First-principles data

Within DFT (PBEsol), PbHgGd [P6<sub>3</sub>/mmc, No. 194] (remark: doubtful) is found to have a density of states within about 0.2 eV of the Fermi level of 0.891 states/eV per atom and a spin polarisation near the Fermi level of -61.33 %.

RuCo2NiSi8 [Cm] (-1% uniaxial strain along [001]) was studied in r2SCAN meta-GGA, where its density of states within about 0.4 eV of the Fermi level equals 0.316 states/eV per atom.

Within DFT (PBEsol), NbTlO<sub>3</sub> [Pbcm, No. 57] (remark: doubtful) is found to have a lattice constant c of 5.788 Å.

In2PSb [R3m] was studied in DFT (PBEsol), where its volume equals 29.8 Å³/atom.

MgSnSSe [Pmm2, No. 25] was studied in r2SCAN meta-GGA, where its volume equals 23.8 Å³/atom.

ordered FeCuIn<sub>0.5</sub>Al<sub>0.5</sub> [P-6m2, No. 187] was studied in DFT (PBE), where its lattice constant a equals 4.285 Å, its lattice constant c equals 5.293 Å, its density equals 7.507 g/cm³, its mean distance to the nearest neighbour equals 2.451 Å, its shortest distance from In to its first shell of neighbours equals 2.474 Å and its longest distance from In to its first shell of neighbours equals 2.865 Å.

Within HSE06@PBE, InSe [R3m, No. 160] (pressurized to 1.5 GPa) is found to have a computed smallest direct gap of 0.972 eV. Experiment gives InSe (rhombohedral, R3m) at ambient pressure a smallest direct gap of 1.35 eV.

Within DFT (PBE), TiGeO<sub>4</sub> [Cmmm, No. 65] (-1% biaxial strain parallel to (100)) (remark: doubtful) is found to have a static permittivity of 159.7.

Within r2SCAN+rVV10, AlN [P63/mmc] is found to have a volume of 15.3 Å³/atom. In experiments on AlN (P63mc), the volume is 10.43 Å³/atom (diffraction).

Within DFT (PBEsol), WC-type TaC [P-6m2] is found to have a volume of 11.3 Å³/atom. As measured, TaC (Fm-3m) has a volume of 11.04 Å³/atom (diffraction).

Within PET-OMat-S (machine-learned potential), SnAuYMg [F-43m, No. 216] is found to have a longitudinal speed of sound in a polycrystal of 3.322 km/s, a transverse speed of sound in a polycrystal of 1.370 km/s and an elastic Debye temperature of 162.5 K.

Within DFT-LDA, Ta<sub>3</sub>SiC<sub>4</sub> [P-43m, No. 215] is found to have a density of states within about 0.2 eV of the Fermi level of 0.520 states/eV per atom.

Within PBE+rVV10L, WMoSe2Te2 [P3m1] (-1.5% biaxial strain in the (0001) plane, other dimensions held) (remark: doubtful: the k-points may have missed a band edge, or a crossing of bands) is found to have a mean electron mass of 0.42 m_e.

FePdCo [P-3m1, No. 164] was studied in r2SCAN meta-GGA (remark: doubtful: it includes the strain energy of another functional's geometry), where its energy of formation equals 0.03 eV/atom.

Within HSE06@PBE, YAlO3 [I4/mcm] is found to have a computed band gap of 5.54 eV.

Within DFT (PBE), 4H diamond (C) [P63/mmc] is found to have a hole mass (harmonic mean over directions) of 0.481 m_e. In the lab, C (diamond, Fd-3m) shows a hole mass of 1.1 m_e (single crystal, 1e+16 carriers per cm³, 300 K, type IIb, p-type, optical).